* Fe4Pt6CoNi (P4/mmm), at 8 GPa: HSE06 total magnetic moment per atom 1.52 μB per atom
* Li2CdPbO4 (Imma), Imma order with 62% unlike pairs: PBEsol density of states N(E) averaged over approximately E_F ± 0.4 eV 0.369 states/eV per atom, relative energy vs. P2/m ordering 97.06 meV per atom
* L10 CoPt (P4/mmm), +3.38% shear strain between [100] and [001]: HSE06 density of states N(E) averaged over approximately E_F ± 0.2 eV 0.296 states/eV per atom, spin polarization near E_F -25.90 %, max. atomic spin moment m_s 2.498 Bohr magnetons, strain energy per atom -0.321 meV per atom, σ_shear 2.961 GPa; vs measured: CoPt (P4/mmm): ordered moment = 1.7 μB (for Co, on a powder)
* MnFe2Sn (P4/mmm): AM05+SOC total magnetic moment per atom 0.32 μB per atom; vs measured: MnFe2Sn (P63/mmc): saturation moment per atom = 1.468 μB (polycrystal, 10 K)
* Fe2Pd4SeS3 (Cm): LDA theoretical E_g 0.00 eV
* MgPb3S4 (C2/m), +1% biaxial strain in the (001) plane: rSCAN theoretical E_g 1.15 eV
* MnFeAu4Zn2 (P4/mmm): PBEsol total magnetic moment per atom 0.86 μB per atom
* B8 BaO: LDA (remark: doubtful) hole effective mass (harmonic mean over directions) 1.069 m₀
* RhNiSi3Ge (P2/m): PET-OMat-S (machine-learned potential) volume per atom 14.9 A^3/atom
* Ti3Sn (Pm-3m), +2.25% shear strain between [110] and [001]: PET-MAD-S 1.6 (machine-learned potential) strain energy per atom 1.711 meV per atom, σ_shear 1.407 GPa
* GdI3O9 (P21/c): revPBE0 total magnetic moment per atom 0.54 μB per atom
* NbNi2Fe (P4/mmm): rVV10 density of states N(E) averaged over approximately E_F ± 0.2 eV 1.066 states/eV per atom, Fermi-surface average of v_F 2.420 10⁵ m/s, spin polarization near E_F -52.54 %, max. atomic spin moment m_s 2.347 Bohr magnetons, magnetocrystalline anisotropy K per atom (K > 0 for an easy axis) -0.070 meV per atom, uniaxial magnetocrystalline anisotropy constant K_u (positive for easy axis) -0.848 MJ/m³
* CoPt3 (Pm-3m), -0.75% uniaxial strain along [110]: PBEsol (remark: doubtful) total magnetic moment per atom 0.70 μB per atom; vs measured: unstrained Co0.25Pt0.75 (Pm-3m): saturation moment per atom = 0.61 μB
* InAl5PSb5 (P3m1): r²SCAN density 4.272 g cm⁻³, average nearest-neighbor distance 2.613 angstrom, length of lattice vector a 4.332 angstrom, c lattice constant 21.28 angstrom, mean distance between the aluminum site and the 4 closest atoms 2.636 angstrom
* Pd5Cu4 (I4/mmm), +2% biaxial strain in the (100) plane: HSE12s theoretical E_g 0.00 eV
* LaPdAs (I41md): HSE06 C44 30.59 GPa, Poisson's ratio from the Hill-averaged bulk and shear moduli 0.332, polycrystalline longitudinal sound velocity 4.388 km/s, transverse sound velocity v_t of the polycrystalline aggregate 2.202 km/s, Debye temperature from elastic constants 260.0 K
* Ge3Si7 (Cm): PET-OMat-S (machine-learned potential) heat of formation 0.02 eV/atom
* Co2Zn2CdSn (Amm2): MACE-MPA-0 (machine-learned potential) frequency of the lowest Γ-point optical mode (negative values denote imaginary frequencies) 56.53 cm⁻¹
* Ti3CoPt2Si3 (P3m1): r²SCAN length of lattice vector a 3.997 angstrom, c lattice constant 10.60 angstrom, density 7.667 g cm⁻³, average nearest-neighbor distance 2.463 angstrom, smallest first-neighbour distance of cobalt 2.419 angstrom, longest center-to-vertex distance in the Co coordination polyhedron 2.726 angstrom
* Al4GaNP4 (Imm2), -2% uniaxial strain along [001]: TASK hole effective mass (harmonic mean over directions) 0.457 m₀
* Mg3SnSeTe3 (R3m): MACE-MPA-0 (machine-learned potential) heat of formation -0.74 eV/atom
* CsCdCoH6 (P312), at 6 GPa: PBEsol theoretical E_g 1.80 eV
* MnFe4Co2Pt (I4/mmm): rVV10 (remark: doubtful) magnetocrystalline anisotropy K per atom (K > 0 for an easy axis) 0.259 meV per atom, uniaxial magnetocrystalline anisotropy constant K_u (positive for easy axis) 3.297 MJ/m³
* Ag6BiSbTe4Se4 (P1): r²SCAN density 6.127 g cm⁻³, average nearest-neighbor distance 2.647 angstrom, length of lattice vector a 7.584 angstrom, cell parameter along the b axis 7.662 angstrom, c lattice constant 8.885 angstrom, mean distance between the tellurium site and the 4 closest atoms 2.789 angstrom